First-principles data

Compound & Space group & System & Theory & Remark & Highest zone-center phonon [cm⁻¹] & lab value \\
\hline
MgPb2I6 & C2/m & -3% uniaxial strain along [010] & r2SCAN+D3(BJ) & without LO-TO splitting & 215 & - \\
Nb2V3Al & R-3m & +2.4% biaxial strain in the (11-20) plane & PBEsol & without LO-TO splitting & 426 & - \\
CsAgPo & P4/nmm & +3% biaxial strain in the (001) plane, other dimensions held & LDA & without LO-TO splitting & 89 & - \\
NbMoN & P31m & - & PBEsol & without LO-TO splitting & 642 & - \\
Mg$_2$OSc$_6$ & Fm-3m & - & PBEsol & without LO-TO splitting & 380 & - \\
Ba$_2$O$_6$SnZr & I4/m & - & PBEsol & without LO-TO splitting & 771 & - \\
MgMoN$_2$ & P6$_3$/mmc & under 12 GPa pressure & PBEsol & without LO-TO splitting & 820 & - \\
AuO & P4$_2$/mmc & - & PBEsol & without LO-TO splitting & 450 & - \\
ordered LaP$_{0.5}$Sb$_{0.5}$ & P4/mmm & - & r2SCAN & without LO-TO splitting & 160 & - \\
ruthenium monoboride & P6$_3$/mmc & - & HSEsol & without LO-TO splitting & 599 & - \\
beta-tin & I4$_1$/amd & biaxially strained by -1% in the (110) plane & HSE06 & without LO-TO splitting & 130 & unstrained Sn (beta-Sn, body-centred tetragonal, I41/amd): highest zone-centre phonon = 125.1 cm⁻¹ (300 K, Raman scattering) \\
indium monoselenide & Pnnm & - & r2SCAN+D4 & without LO-TO splitting & 236 & InSe (gamma (layered), R3m): highest zone-centre phonon = 227 cm⁻¹ (Raman) \\
gamma-CuTi & - & +3% biaxial (110) strain at constant perpendicular cell length & PBEsol & without LO-TO splitting & 284 & - \\
Al$_2$GaInP$_2$Sb$_2$ & P2 & - & PBEsol & without LO-TO splitting & 377 & - \\
BiLa$_2$O$_2$ & I4/mmm & biaxially strained by -1.6% in the (001) plane & SevenNet-l3i5 (machine-learned potential) & without LO-TO splitting & 422 & - \\
Zr3TiO8 & P-43m & +1.6% biaxial strain in the (001) plane & PBEsol & without LO-TO splitting & 715 & - \\